Computed values

Formula	Space group	System	Method	Remark	Result	experiment
monoclinic Ti2BiKO6	No. 12	-	r2SCAN+D3(BJ)	-	hole mass (harmonic mean over directions) 0.681 m_e	-
SnPbS2	-	two-dimensional (2D) nanosheet, in-plane strain: +1.5%, biaxial	GLLB-SC	-	hole mass (harmonic mean over directions) 0.590 m_e	-
trigonal GaScN2	No. 156	-	SCAN	-	hole mass (harmonic mean over directions) 2.496 m_e	-
rhombohedral Al3GaPAs3	No. 160	biaxial ε∥ = +1%, (0001) plane	PBE	-	hole mass (harmonic mean over directions) 0.195 m_e; energy relative to the unstrained cell 2.167 meV/atom; mean in-plane stress, positive in tension 1.535 GPa	-
triclinic LiMnO2 (lithium manganese(III) oxide)	No. 2	-	PBE	-	hole mass (harmonic mean over directions) 2.122 m_e; largest spin moment on one atom 3.477 μB	LiMnO2 (Pmmn): ordered moment = 3.69 μB (for Mn, 11 K, neutron powder diffraction)
titanium dioxide-II	No. 60	biaxial ε∥ = +1.5%, (100) plane	GFN1-xTB (tight binding)	-	hole mass (harmonic mean over directions) 1.287 m_e; energy relative to the unstrained cell 3.942 meV/atom; mean in-plane stress, positive in tension 4.477 GPa	unstrained TiO2 (anatase, I41/amd): hole mass = 0.8 m_e (298 K)
rhombohedral TiSiC2	No. 160	biaxial ε∥ = +1%, (0001) plane	r²SCAN	-	hole mass (harmonic mean over directions) 1.354 m_e; energy relative to the unstrained cell 2.993 meV/atom; mean in-plane stress, positive in tension 4.014 GPa	-
monoclinic Al3GaIn2N6	No. 8	biaxial ε∥ = -1.5%, (001) plane	PBEsol	doubtful	hole mass (harmonic mean over directions) 1.315 m_e	-
CsLi2Sb	Fm-3m	-	PBE+D4	-	hole mass (harmonic mean over directions) 0.209 m_e; elastic constant C11 60.55 GPa; elastic constant C12 3.90 GPa; elastic constant C44 -11.20 GPa	-
Cd4S3Se	P-43m	+1% uniaxial strain along [110]	GLLB-SC	-	hole mass (harmonic mean over directions) 0.341 m_e	-
orthorhombic Sn2ZnMgO6	No. 26	-	LDA	doubtful	hole mass (harmonic mean over directions) 1.182 m_e	-
orthorhombic AlB7N8	No. 38	-	LDA	doubtful	hole mass (harmonic mean over directions) 1.111 m_e	-
alpha-V2O5	Pmmn	-2.4% biaxial strain in the (001) plane	r²SCAN	-	hole mass (harmonic mean over directions) 3.556 m_e; energy relative to the unstrained cell 11.94 meV/atom; mean in-plane stress, positive in tension -6.324 GPa	-
MgZn2O3	R3	+2.4% biaxial strain in the (0001) plane, other dimensions held	PBEsol	-	hole mass (harmonic mean over directions) 0.664 m_e; energy relative to the unstrained cell 12.18 meV/atom; mean in-plane stress, positive in tension 6.863 GPa	-
SnSi4C5	R3m	-1.6% uniaxial strain along [0001]	GFN1-xTB (tight binding)	-	hole mass (harmonic mean over directions) 1.254 m_e; energy relative to the unstrained cell 3.795 meV/atom; uniaxial stress, positive in tension -6.542 GPa	-
rhombohedral ZrZnI6	No. 146	-	GLLB-SC	-	hole mass (harmonic mean over directions) 0.686 m_e	-
monoclinic HfGeSi4N8	No. 6	biaxial ε∥ = -1.2%, (001) plane	GFN1-xTB (tight binding)	doubtful	hole mass (harmonic mean over directions) 2.405 m_e	-
monoclinic ZnCd4MgTe6	No. 8	+1% biaxial strain parallel to (001), zero out-of-plane strain	PBE	-	hole mass (harmonic mean over directions) 0.188 m_e; energy relative to the unstrained cell 1.713 meV/atom; mean in-plane stress, positive in tension 0.774 GPa	-
rhombohedral RuTiO3	No. 148	-	r²SCAN	doubtful	hole mass (harmonic mean over directions) 2.770 m_e	-
rhombohedral BeBaTe2	No. 166	-	revPBE	-	hole mass (harmonic mean over directions) 0.229 m_e	-
KTcO4	I41/a	at 3 GPa	PBE	doubtful	hole mass (harmonic mean over directions) 4.682 m_e	-
hexagonal LiO (lithium peroxide)	No. 189	-	PBEsol	-	hole mass (harmonic mean over directions) 1.440 m_e	-
tetragonal KGaF4 (potassium tetrafluorogallate)	No. 119	-	PBEsol	-	hole mass (harmonic mean over directions) 3.721 m_e	-
trigonal SnSi5	No. 156	-	TASK	-	hole mass (harmonic mean over directions) 0.188 m_e	-
tetragonal SnZnO2	No. 99	-	r²SCAN	doubtful	hole mass (harmonic mean over directions) 1.473 m_e	-
K2Sn2Se5	C2/c	at 4.5 GPa	r²SCAN	doubtful: the k-points may have missed a band edge, or a crossing of bands	hole mass (harmonic mean over directions) 0.847 m_e	-
trigonal Sb2Te2ClI	No. 156	-	optB88-vdW	-	hole mass (harmonic mean over directions) 0.584 m_e	-
cubic CaSO4 (calcium sulfate)	No. 216	-	SCAN	doubtful: the differences between the cells may be largely numerical noise or rounding	hole mass (harmonic mean over directions) 4.059 m_e	-
trigonal Zn2SSe	No. 156	under uniaxial strain of +1% in the [0001] direction	PW91	-	hole mass (harmonic mean over directions) 0.354 m_e	-
ScGaSi2O7	C2	-	PBEsol	-	hole mass (harmonic mean over directions) 2.101 m_e	-
rhombohedral Nb2Zr2Ca2SrO12	No. 166	-	PBEsol	-	hole mass (harmonic mean over directions) 1.351 m_e	-
perovskite MgGeO3	Pnma	+3% uniaxial strain along [001]	mBJ	-	hole mass (harmonic mean over directions) 1.998 m_e	-